DFT results

When orthorhombic PtPdGe2 (space group Pmn2_1) is calculated with DFT-PBE, the volume per atom is 16.7 Å³/atom.
We ran DFT (r2SCAN) on orthorhombic TiWN2 (space group Imm2) and found that its volume per atom is 9.8 Å³/atom.
When hexagonal ZrTi5O6 (space group P-6) is calculated with MACE-MPA-0 (machine-learned potential), the volume per atom is 10.8 Å³/atom.
When B2 BeNi is calculated with DFT-PBEsol, the volume per atom is 8.6 Å³/atom.
We ran DFT (r2SCAN) on rhombohedral In3AlO6 (space group R3) and found that its volume per atom is 11.6 Å³/atom.
We ran DFT-PBEsol on trigonal GeTiO4 (space group P312) and found that its volume per atom is 21.4 Å³/atom.
When tetragonal ThCu2Ge2 (space group I4/mmm) is calculated with PET-MAD-S 1.6 (machine-learned potential), the volume per atom is 17.4 Å³/atom.
When zinc-blende AlAs (space group F-43m) is calculated with DFT-PBE, the volume per atom is 23.6 Å³/atom. Experimentally, it has a volume of 22.67 Å³/atom (diffraction).